compound & symmetry & system & functional & remark & result & measured \\
\hline
NaMnO$_{2}$ (sodium manganese dioxide) & P2/c & - & DFT (PBEsol) & - & magnetic moment 0.0 μ_B/atom & - \\
Sr$_{6}$ZrO$_{8}$ & Fm$\bar{3}$m & 6 GPa & PET-OMat-S+D3(BJ) (machine-learned potential) & - & volume 16 A^3/atom & - \\
CsRbCdBe$_{2}$O$_{4}$ & Cm & - & DFT (r2SCAN) & - & volume 14 A^3/atom & - \\
Sn$_{3}$S$_{2}$Se$_{4}$ & P3m1 & - & optB88-vdW & doubtful: it includes the strain energy of another functional's geometry & E$_{form}$ -0.4 eV atom⁻¹ & - \\
Sr$_{2}$MgAl$_{2}$In & Cm & - & MACE-MPA-0 (machine-learned potential) & - & G$_{VRH}$ 21.48 GPa; modulus of elasticity (Hill average) 53.68 GPa; highest phonon frequency at q = 0 for the cell used in the calculation 240.7 cm⁻¹; alloy formation enthalpy from the Cm parent compounds Sr$_{2}$MgIn$_{3}$ and Sr$_{2}$MgAl$_{3}$ 9.287 meV per atom; ν (Hill average) 0.249; longitudinal sound velocity v$_{l}$ (polycrystalline) 4.194 km/s & - \\
Ba$_{4}$Au$_{2}$AsP & P2/m & - & PET-MAD-S 1.6 (machine-learned potential) & - & E$_{form}$ -1.1 eV atom⁻¹ & - \\
wurtzite boron nitride & - & +1.2% uniaxial strain parallel to [1$\bar{1}$00] & PET-OMat-S (machine-learned potential) & - & volume 6 A^3/atom & unstrained BN (F-43m): volume = 5.91 Å³/atom (diffraction) \\
NiSnF$_{6}$ & R$\bar{3}$ & -1% uniaxial strain parallel to [0001] & MACE-MPA-0 (machine-learned potential) & - & wavenumber of the lowest-lying optical phonon at the Brillouin zone centre (negative if imaginary) 117.9 cm⁻¹ & - \\
InSbS$_{4}$ & P2/m & - & r2SCAN+D3(BJ) & - & wavenumber of the lowest-lying optical phonon at the Brillouin zone centre (negative if imaginary) 73.04 cm⁻¹ & - \\
Ba3PtO4 & I4/mmm & - & MVS & doubtful & hole effective mass (harmonic mean over directions) 2.677 m_e & - \\
GaAl$_{3}$P$_{3}$As & Pmm2 & - & r2SCAN+D4 & - & volume 21 A^3/atom & - \\
Lu3As2Bi & P-3m1 & - & PBEsol+U+SOC & - & calculated band gap 0.0 eV & - \\
cubic barium fluoride & - & starting from the C2/m structure & DFT-LDA & - & E$_{form}$ -4.1 eV atom⁻¹ & formation enthalpy = -1208 kJ/mol (298 K) \\
MgAg3 & P63/mmc & - & DFT (PBEsol) & - & ρ(300 K) 3 μΩ cm & - \\
CaHgO$_{2}$ & P6$_{3}$/mmc & - & MACE-MPA-0 (machine-learned potential) & without LO-TO splitting & maximum zone-center phonon frequency (no LO-TO splitting) 741 cm⁻¹ & - \\
InScB$_{2}$N$_{4}$ & I$\bar{4}$2m & - & DFT (r2SCAN) & doubtful & hole effective mass (harmonic mean over directions) 1.722 m_e & - \\
Zr$_{2}$SSe$_{2}$Te & Cm & - & rev-vdW-DF2 & - & density of states N(E) averaged over approximately E$_{F}$ ± 0.2 eV 0.120 states/eV per atom & - \\
BaSi$_{2}$ (barium disilicide) & P6/mmm & -0.5% uniaxial strain parallel to [11$\bar{2}$0] & BEEF-vdW & - & wavenumber of the lowest-lying optical phonon at the Brillouin zone centre (negative if imaginary) -67.54 cm⁻¹ & - \\
HfSnS$_{4}$ & I$\bar{4}$ & - & DFT (r2SCAN) & - & E$_{form}$ -0.9 eV atom⁻¹ & - \\
Ta$_{3}$W$_{4}$Nb & Pmm2 & - & DFT (PBEsol) & - & bulk elastic modulus 253 GPa & - \\
Ca$_{2}$BN$_{2}$Br & R$\bar{3}$m & - & DFT (r2SCAN) & - & wavenumber of the lowest-lying optical phonon at the Brillouin zone centre (negative if imaginary) 78.17 cm⁻¹; Tr(κ$_{L}$)/3 at 300 K 6.973 W/m·K; lattice contribution to the thermal conductivity normal to the c axis at 300 K 8.365 W/m·K; c-axis component of the lattice thermal conductivity tensor at 300 K 4.191 W/m·K; isotopically pure lattice thermal conductivity κ$_{pure}$ at 300 K, averaged over x, y and z 7.155 W/m·K & - \\
MgCdZn$_{4}$Te$_{6}$ & Pmm2 & - & DD-RSH-CAM & - & calculated minimum direct band gap 2.471 eV & - \\
AgAsO$_{3}$ & R$\bar{3}$ & - & DFT (r2SCAN) & without LO-TO splitting & maximum zone-center phonon frequency (no LO-TO splitting) 726 cm⁻¹ & - \\
Fr2KYBr6 & Fm-3m & - & LDA+SOC & - & E$_{form}$ -2.1 eV atom⁻¹ & - \\